Simulation summary

crystal; symmetry; system; method; remark; result; measured
Ba2SbI; P4/mmm; +1.6% biaxial strain in the (001) plane; GGA-PBE; -; frequency of the lowest Γ-point optical mode (negative values denote imaginary frequencies) 34.33 1/cm; -
GaAlSb2; R3m; under biaxial strain of +1.5% in the (0001) plane, other dimensions fixed; PET-MAD-S 1.6 (machine-learned potential); -; "E_strained − E_unstrained 4.856 meV atom⁻¹; mean biaxial stress (tension positive) 1.720 GPa"; -
GaAlAs2; P3m1; -; PBE+D3(BJ); -; frequency of the lowest Γ-point optical mode (negative values denote imaginary frequencies) 60.70 1/cm; -
beta-tin nitride; P63/m; -; SevenNet-l3i5+D3(BJ) (machine-learned potential); -; frequency of the lowest Γ-point optical mode (negative values denote imaginary frequencies) 57.34 1/cm; -
AgAuS; Cmcm; (001)-plane biaxial strain: -0.75%; GGA-PBEsol; -; cell volume per atom 20 Å^3/atom; -
PbCaTi2O6; Pmm2; -; GGA-PBEsol; -; theoretical bandgap 2.4 eV; -
LaCo2As4; Fddd; -; GGA-PBE; -; net magnetic moment μ 0.2 μ_B/atom; -
TiWO5; I4mm; -; PET-OMat-S (machine-learned potential); -; cell volume per atom 18 Å^3/atom; -
PdTaNbS6; -; ultrathin sheet, strained +1% along both in-plane axes; GGA-PBEsol; -; "average nearest-neighbor distance ⟨dNN⟩ 2.398 Å; vertical height h between the lowest and highest atoms 3.621 Å; shortest Nb–neighbor distance in the first coordination shell 2.468 Å; maximum distance from Nb to its first-shell neighbors 2.598 Å"; -
Fe2Pt3Mn3; P-4m2; -; GGA-PBE; "not the ground state; doubtful"; density of electronic states g(E) within roughly 0.2 eV on either side of the Fermi level 1.095 states/eV per atom; -
MnZn3; Pm-3m; -; LDA; not the ground state; "density of electronic states g(E) within roughly 0.2 eV on either side of the Fermi level 0.550 states/eV per atom; mean magnitude of the group velocity on the Fermi surface 4.453 10⁵ m/s; spin polarisation near the Fermi level -2.03 %; largest local magnetic moment (spin contribution) 2.364 μB"; MnZn3 (α): ordered moment 2.5 μB (for Mn, neutron diffraction)
palladium monosilicide; P213; -; AM05; -; cell volume per atom 14 Å^3/atom; PdSi (Pnma): volume 14.65 Å³/atom (diffraction)